DFT results

Within GFN1-xTB (tight binding), Ru9Al in P-6m2, no. 187 (under biaxial strain of -1% in the (11-20) plane) is found to have an energy relative to the unstrained cell of 3.279 meV/atom and a mean in-plane stress, positive in tension of -4.314 GPa. CdTiN2 in I-42d was studied in LDA, where its volume equals 13.4 Å³/atom. Within HSE06, HfMoSe3Te in P3m1 (remark: doubtful: it includes the strain energy of another functional's geometry) is found to have a formation energy of -0.81 eV/atom. wurtzite-stannite Cu2ZnSnS4 (pressure: 4 GPa) was studied in r²SCAN, where its onset of strong absorption (10 per μm) equals 2.096 eV, its reflectance at 589 nm equals 26.29 %, its refractive index at 589 nm equals 3.022, its extinction coefficient at 589 nm equals 0.474, its refractive index at 193 nm equals 2.450 and its extinction coefficient at 193 nm equals 1.655. When Cu2ZnSnS4 (I-4) at ambient pressure is measured, the refractive index is 1.912 (at 193.7 nm, 300 K, spectroscopic ellipsometry). Pb2Ge3C in Cm, no. 8 (constrained to the Sn2Ge3C lattice) was studied in vdW-DF3-opt2, where its calculated band gap equals 0.00 eV. Within HSE06, Ag3InAl2Se6 in I212121, no. 24 is found to have a formation energy of -0.70 eV/atom. KSrCO3F in P-6m2, no. 187 (under biaxial strain of -3% in the (0001) plane) was studied in PBEsol, where its strain normal to the (0001) plane equals 1.163 %. Within r²SCAN, Mo16AgAu in C2/m, no. 12 is found to have a shortest distance from Ag to its first shell of neighbours of 2.813 Å and a longest distance from Ag to its first shell of neighbours of 3.173 Å. Y3PdNiCuGa3 in P-6, no. 174 was studied in r²SCAN, where its bulk modulus equals 96 GPa. NaBr in P63/mmc, no. 194 (pressure: 3 GPa) was studied in HSE06, where its calculated band gap equals 5.31 eV. Measurements on NaBr (rock-salt, Fm-3m) at ambient pressure find a band gap of 7.5 eV (approximate). Within PBEsol, NiAs-type VS (pressure: 7.5 GPa) is found to have a density of states within about 0.2 eV of the Fermi level of 0.662 states/eV per atom and a mean Fermi velocity of 4.023 10⁵ m/s. Within HSE06, R-Nb2O5 in C2/m (-1.5% biaxial strain in the (100) plane) is found to have a volume of 13.7 Å³/atom. When unstrained Nb2O5 (C2/m) is measured, the volume is 14.64 Å³/atom (diffraction). Ag5Cd4 in I4/mmm was studied in PBEsol, where its volume equals 18.0 Å³/atom. C15 PuPt2 was studied in PET-OMat-S (machine-learned potential), where its bulk modulus equals 148 GPa. Within HSE06, BaZrN2 in P4/nmm, no. 129 (+3% axial strain in the [001] direction) is found to have a calculated smallest direct gap of 2.193 eV, a hole mass (harmonic mean over directions) of 0.533 m_e, an energy relative to the unstrained cell of 4.383 meV/atom and a uniaxial stress, positive in tension of 2.557 GPa. Experiment gives unstrained BaZrN2 (P4/nmm) a smallest direct gap of 1.99 eV (298 K, diffuse reflectance). FrRb2VTe4 in I-42m, no. 121 was studied in PBEsol, where its electron effective mass equals 0.86 m_e. Ni2Fe2Co2Pd in Cm, no. 8 (R3m site ordering, fraction of unlike pairs = 25%) was studied in HSEsol (remark: doubtful: the cells may be in different spin or electronic states, so their differences needn't come from the stated change), where its magnetic moment equals 1.72 μB/atom. Within mBEEF, LuCu2Ni2In in P-4m2 is found to have a density of states within about 0.4 eV of the Fermi level of 0.599 states/eV per atom. Cd5ZnSTe5 in P3m1, no. 156 was studied in r2SCAN+SOC, where its calculated band gap equals 0.50 eV. Ga2B3N5 in Cm (+1.5% biaxial strain in the (010) plane) was studied in HSE06, where its volume equals 8.0 Å³/atom. Within rSCAN, RbAuF6 in R-3m, no. 166 (remark: doubtful) is found to have an electron effective mass of 3.41 m_e. Within SevenNet-0 (machine-learned potential), HfZrO4 in Pc, no. 7 is found to have a volume of 11.5 Å³/atom. Ga2SiO5 in Cmcm, no. 63 was studied in SevenNet-l3i5 (machine-learned potential), where its volume equals 10.4 Å³/atom. Ca3Al2P4 in C2/c was studied in PBEsol, where its formation energy equals -1.02 eV/atom.